Calculated properties

Q: What does HSE06@PBE give for trigonal ordered ZnS0.5Se0.5 (space group #156) ((11-20) biaxial strain, ε = +3%)?
A: The computed direct band gap is 2.060 eV.

Q: What does LDA give for a sheet of ZrPI (+3% biaxial strain in its plane) (remark: doubtful)?
A: The ionization potential is 6.71 eV.

Task: estimate the PBEsol result for MnNi4Co5 (space group P3m1).
Answer: lattice parameter along the a axis 2.451 angstrom, cell length c 19.86 angstrom, ρ 9.396 g/cm3, average distance from each atom to its closest neighbor 2.423 angstrom, distance from cobalt to the closest atom in its first coordination shell 2.369 angstrom and longest Co–neighbour distance in the first coordination sphere 2.462 angstrom

Task: estimate the rigid-ion Morse (force field) result for tetragonal TiGeO4 (space group #113).
Answer: volume per atom 9.9 Å³/atom

Task: estimate the rev-vdW-DF2 result for monoclinic ordered W0.25Mo0.75O3 (space group #6) ((001) biaxial strain, ε = -1%).
Answer: longest W–neighbour distance in the first coordination sphere 2.028 angstrom and strain perpendicular to the (001) plane 1.731 %

Task: estimate the revPBE result for orthorhombic ordered AgGa0.5Al1.5 (space group #47) (at 3 GPa).
Answer: mean density of states in a window of roughly ±0.2 eV centred on E_F 0.377 states/eV per atom

Task: estimate the HSE06@PBE result for GeSi5N8 (space group I-4) (+1.5% biaxial strain in the (100) plane).
Answer: computed direct band gap 5.275 eV

Q: What does PBEsol give for tetragonal FeRu (space group #129)?
A: The lattice parameter along the a axis is 2.700 angstrom, the cell length c is 13.35 angstrom, the ρ is 10.71 g/cm3, the average distance from each atom to its closest neighbor is 2.499 angstrom and the minimum pair distance r_min around Ru sites is 2.526 angstrom.

Q: What does PBE+U give for spinel Ni2GeO4?
A: The net magnetization is 0.00 Bohr magnetons per atom.

Q: What does PBE give for Ba2NF (space group P-3m1)?
A: The conduction-band effective mass is 0.69 m_e.

Q: What does rev-vdW-DF2 give for trigonal ordered Mg2Ge0.5Si0.5O4 (space group #156) (uniaxially strained by +1.6% along [0001], zero transverse strain)?
A: The hole effective mass (harmonic mean over directions) is 2.900 m_e.

Q: What does PBE+D3(BJ) give for monoclinic BiSbI (space group #8)?
A: The volume per atom is 34.6 Å³/atom.

Task: estimate the PBEsol result for cubic InCoF4 (space group #215) (using the InTiF4 cell parameters).
Answer: computed bandgap energy 0.00 eV

Task: estimate the revPBE result for tetragonal Mn3S2Se (space group #119) (spin-polarized, FM).
Answer: net magnetization 2.50 Bohr magnetons per atom

Q: What does PBE give for WC-type WN?
A: The mean density of states in a window of roughly ±0.2 eV centred on E_F is 0.498 states/eV per atom and the Fermi-surface average of v_F is 7.206 10⁵ m/s.

Task: estimate the r2SCAN result for tetragonal Pb2ZrRuO6 (space group #99) (at 8 GPa).
Answer: ρ 9.090 g/cm3, average distance from each atom to its closest neighbor 2.091 angstrom and minimum pair distance r_min around Pb sites 2.603 angstrom

Q: What does HSE06@PBE give for trigonal Li2PbMgP2O8 (space group #147) (-0.8% [11-20] uniaxial strain)?
A: The computed bandgap energy is 6.43 eV.

Q: What does PBE give for a sheet of WSSe (-2.4% biaxial strain in its plane)?
A: The E_strain is 18.80 meV/atom and the mean in-plane 2D stress (positive = tensile) is -4.322 N/m.

Q: What does r2SCAN give for orthorhombic ordered YSc2.5In0.5N4 (space group #65) (+0.75% [010]/[001] shear strain)?
A: The computed bandgap energy is 0.85 eV.

Q: What does PBEsol give for tetragonal Sr2SnPbO6 (space group #87)?
A: The volume per atom is 14.0 Å³/atom.

Q: What does EAM (force field) give for rhombohedral TaW (space group #166)?
A: The energy relative to the Amm2 phase is 162.8 meV/atom.

Task: estimate the PBE result for orthorhombic Dy2RhCoZn2 (space group #62).
Answer: ΔE_f -0.50 eV atom⁻¹

Task: estimate the PBE result for rhombohedral ordered Sn0.2Ge0.8S0.4Se0.6 (space group #160) (remark: doubtful).
Answer: hole effective mass (harmonic mean over directions) 0.237 m_e

Q: What does PBE+D3(BJ) give for HfSnSSe3 (space group P3m1) (remark: doubtful)?
A: The hole effective mass (harmonic mean over directions) is 0.554 m_e.

Q: What does PBEsol give for tetragonal ordered In0.5Ga0.5As (space group #115) (using the InGaP2 cell parameters)?
A: The average distance from each atom to its closest neighbor is 2.416 angstrom and the As-site bond length averaged over the 4 nearest neighbours is 2.452 angstrom.

Task: estimate the MACE-MPA-0 (machine-learned potential) result for GaP (space group R-3m).
Answer: volume per atom 20.6 Å³/atom
In experiments on GaP (F-43m), the volume is 20.24 Å³/atom (diffraction).

Task: estimate the PW91 result for orthorhombic NiCuAl2 (space group #44) (+1% [001] uniaxial strain).
Answer: computed bandgap energy 0.00 eV

Q: What does PBE give for hexagonal MnFe2Co (space group #187) (remark: doubtful)?
A: The ħω_p,c is 5.199 eV, the directionally averaged resistivity–mean free path product is 5.547 10⁻¹⁶ Ω m², the basal-plane resistivity scaling figure of merit (ρ_0λ) is 5.388 10⁻¹⁶ Ω m² and the ρλ figure of merit for c-axis transport is 5.893 10⁻¹⁶ Ω m².

Q: What does PBE give for orthorhombic SiC (space group #51) (at 4 GPa)?
A: The volume per atom is 10.5 Å³/atom.
When SiC (R3m) at ambient pressure is measured, the volume is 10.33 Å³/atom (diffraction).

Q: What does HSE06 give for trigonal ordered TlAlS0.5Se1.5 (space group #156)?
A: The computed bandgap energy is 1.43 eV.

Q: What does PBE give for cubic Ba2BiTaO6 (space group Fm-3m) (-1.5% uniaxial strain along [001])?
A: The volume per atom is 16.2 Å³/atom.

Q: What does PBEsol give for rhombohedral Co3NiSi4 (space group #146) ((11-20) biaxial strain, ε = +1%)?
A: The cell length c is 7.726 angstrom, the ρ is 6.688 g/cm3, the average distance from each atom to its closest neighbor is 2.309 angstrom, the distance from cobalt to the closest atom in its first coordination shell is 2.294 angstrom, the longest Co–neighbour distance in the first coordination sphere is 2.758 angstrom and the strain perpendicular to the (11-20) plane is -0.750 %.